Calculated properties

compound	space group	functional	bulk modulus B [GPa]	measured
La3NiPt2ZnSn2	Amm2	r²SCAN	90	-
Ca2InTaO6	P21/c, #14	r²SCAN	165	-
distorted inverse spinel LiCuVO4	-	r²SCAN	103	-
NaClO4·H2O	C2/c, #15	r²SCAN	16	-
MoRu3	P-6m2, #187	r²SCAN	315	-
CsOsH2Br8	P-1, #2	r2SCAN+rVV10	12	-
SrFeNiP2	I-4m2, #119	r²SCAN	79	-
Ba3Sc2O5Te	P4/mmm, #123	r²SCAN	81	-
Ta3PdCu	I4mm, #107	r²SCAN	207	-
T-Mg3Mn2Al18	-	r²SCAN	82	-
Sm(IO3)3·2H2O	P-1	r2SCAN+rVV10	32	-
Ca(AsF6)F	P-1, #2	r²SCAN	43	-
Mg2PtSi	P63/mmc	r²SCAN	108	-
C14H8Cd3N10S6	P-1	r2SCAN+rVV10	16	-
YbMn2As2	P-3m1	r²SCAN	62	-
Mn5Ru6Ga	Cmmm, #65	r²SCAN	207	-
Y2Ga3Sn3	Pmmm	r²SCAN	67	-
Sm2Pd2In	P4/mbm, #127	r²SCAN	88	-
Sr3AlO	Pm-3m, #221	r2SCAN+rVV10	45	-
WNi4Pt4	I4/mmm	r²SCAN	248	-
Ca2TeF2	I4/mmm, #139	r²SCAN	60	-
MgIn4SnS8	R3m, #160	r²SCAN	66	-
Ba4RhGa3	Pmm2, #25	r²SCAN	24	-
Ti3WRu2	P4/mmm, #123	r²SCAN	220	-
RhPd	R-3m, #166	r²SCAN	226	Rh0.5Pd0.5 (fcc solid solution, Fm-3m): bulk modulus = 223 GPa (300 K, synchrotron XRD in diamond anvil cell)
FeF4	P212121, #19	r2SCAN+U	30	-
MoMnP2	P63/mmc, #194	r²SCAN	148	-
NbIr3Al2	P4/mmm, #123	r²SCAN	263	-
Ca2FeAlAsO3	P4/nmm, #129	r²SCAN	111	-
K2CeSc2Se6	C2/m	r2SCAN+rVV10	35	-
V5In	Cmmm, #65	r²SCAN	133	-
Zr3ZnC	Cmcm, #63	r²SCAN	130	-